Simulation summary

formula	symmetry	case	method	lowest Γ-point phonon frequency excluding acoustic modes (imaginary reported as negative) [cm^-1]	mean clamped-ion dielectric constant	directionally averaged long-wavelength refractive index	observed
YAlO3	R-3c	+1.12% shear strain between [0001] and [1-100]	DFT (PBEsol)	-33.58	4.278	2.068	unstrained YAlO3 (Pnma): refractive index = 1.938 (at 589 nm); unstrained YAlO3 (orthorhombic distorted perovskite (Pbnm), Pnma): electronic permittivity = 3.677 (single crystal, along a, 300 K, spectroscopic ellipsometry)